At the PBE+D3(BJ) level, ReMo$_3$S$_5$Se$_3$ [Pm, no. 6] shows a mean Mo–neighbor distance (6 nearest neighbors) of 2.459 Å and a mean Re–neighbor distance (6 nearest neighbors) of 2.417 Å. At the DFT-r2SCAN level, Sc$_3$InAlN$_5$ [R3m, no. 160] (remark: doubtful: it includes the strain energy of another functional's geometry) shows a formation energy of -1.54 eV/atom. At the revPBE level, CsPbBr$_3$(010) surface [Pnma, no. 62] (thickness t = 6.7 Å) shows a calculated electronic band gap of 3.45 eV. According to DFT-PBE, Si at the Ga position ($\mathrm{Si_{Ga}}$) (site 2 of 5) in Ga$_5$Al$_3$N$_8$ [P3m1, no. 156] (1 of 15 replaced) has a lattice constant a of 3.182 Å, a c-axis lattice parameter of 20.69 Å, a mean dopant-site bond length (CN = 4) of 1.791 Å and an atomic volume change ΔΩ/Ω$_0$ of -0.006 %. At the DFT-r2SCAN level, a neutral Ba vacancy in ThCr2Si2-type BaRu2As2 [I4/mmm] (25-atom cell) shows a DOS within ~0.4 eV of E$_F$ of 0.438 states/eV per atom. At the DFT-PBE level, ZrTiSi$_2$(010) surface [Pmc2$_1$, no. 26] (thickness t = 15.4 Å) shows a DOS within ~0.2 eV of E$_F$ of 0.632 states/eV per atom. At the DFT-PBEsol level, Sc$_3$Al$_2$N$_5$ [R$\bar{3}$m, no. 166] shows a volume per atom of 10.0 A^3/atom. According to DFT-PBE, P at the N position ($\mathrm{P_{N}}$) in delta′-NbN [P6$_3$/mmc, no. 194] (5.56% P doping) has a lattice constant a of 3.012 Å, a c-axis lattice parameter of 5.606 Å, a mean dopant-site bond length (CN = 6) of 2.354 Å and an atomic volume change ΔΩ/Ω$_0$ of 2.801 %. At the DFT-PBE level, As at the P position ($\mathrm{As_{P}}$) in CdSnPSb [R3m, no. 160] (1 of 7 replaced) shows a lattice constant a of 4.446 Å, a c-axis lattice parameter of 21.96 Å, a mean dopant-site bond length (CN = 4) of 2.664 Å and an atomic volume change ΔΩ/Ω$_0$ of 0.727 %. In the lab, BaMn2P2 (I4/mmm) shows a = 4.038, c = 13.065 Å (ThCr2Si2-type tetragonal, 300 K, powder XRD). According to DFT-PBE, BaMn$_2$P$_2$ [I4/mmm, no. 139] has a lattice constant a of 3.800 Å, a c-axis lattice parameter of 12.84 Å, a density ρ of 5.539 g/cm3, an average nearest-neighbor distance ⟨d$_{NN}$⟩ of 2.486 Å and a shortest interatomic contact of 2.276 Å. According to DFT-PBE, a neutral In interstitial in TlInP2S7 [C2] (33-atom cell) has a maximum host-atom displacement Δr$_{max}$ of 0.291 Å. According to PBE+D3(BJ), a sheet of NiClI [R3m] (3 layers) has a magnetization M of 0.65 Bohr magnetons per atom. According to PET-MAD-S 1.6+D3(BJ) (machine-learned potential), neutral antisite S on the Sn sublattice ($\mathrm{S_{Sn}}$) (site 1 of 2) in TiSn$_2$S$_3$Se$_3$ [P3m1, no. 156] (vs. pure elements, 36 atoms/cell) has a formation energy E$_f$ of 2.67 eV. At the MACE-MPA-0 (machine-learned potential) level, Li$_2$BaMgP$_2$O$_8$ [P$\bar{3}$, no. 147] shows a formation energy of -2.77 eV/atom. At the SCAN level, P at the C position ($\mathrm{P_{C}}$) in 2H-SiC [P6$_3$mc, no. 186] (1 of 24 replaced) (remark: doubtful: it includes the strain energy of another functional's geometry) shows a substitution energy E$_{sub}$ of 3.49 eV. Experimentally, bulk MgO (magnesia, Fm-3m) has a band gap of 7.8 eV. According to HSE06@PBE, the (11-20) surface of h-MgO [P63/mmc] (3.5 Å film) has a calculated electronic band gap of 4.54 eV. According to DFT-r2SCAN, La at the Y position ($\mathrm{La_{Y}}$) in YH$_3$O$_3$ [P6$_3$, no. 173] (1 of 4 replaced) has a calculated largest spacing between adjacent energy levels near the Fermi level of 4.682 eV and a calculated ε(lowest unoccupied) − ε(highest occupied) of 4.682 eV. According to DFT (LDA), a sheet of IrAsI (remark: doubtful) has a work function Φ of 4.87 eV. According to DFT-PBE, a neutral Ti interstitial in Ba2TiNbO6 [P4/mmm] (30-atom cell) has a DOS within ~0.4 eV of E$_F$ of 0.322 states/eV per atom. At the DFT-r2SCAN level, a neutral Co-on-Ta antisite in ScTaFeCo [P4mm] (32-atom cell, from the pure elements) (remark: doubtful: it includes the strain energy of another functional's geometry) shows a formation energy E$_f$ of 1.40 eV. According to SCAN, In$_2$GaB$_3$Al$_2$P$_8$ [Pm, no. 6] (remark: doubtful: it includes the strain energy of another functional's geometry) has an alloy formation enthalpy from the Amm2 parent compounds InGa$_2$AlP$_4$ and InB$_2$AlP$_4$ of 27.75 meV/atom. At the DFT-r2SCAN level, Si$_3$Ge$_3$N$_8$ [C2, no. 5] shows a volume per atom of 10.4 A^3/atom. At the rev-vdW-DF2 level, Mo2SSe3 [P3m1] shows a lattice constant a of 3.268 Å and a c-axis lattice parameter of 12.84 Å. At the DFT-PBEsol level, F at the O position ($\mathrm{F_{O}}$) in YCuOS [Pmm2, no. 25] (at a (001) biaxial strain of +1.6% (ordered structure's axes), site fraction 1/8) shows a lattice constant a of 3.880 Å, a lattice constant b of 4.301 Å, a c-axis lattice parameter of 3.997 Å, a mean dopant-site bond length (CN = 4) of 2.657 Å and an atomic volume change ΔΩ/Ω$_0$ of -0.738 %.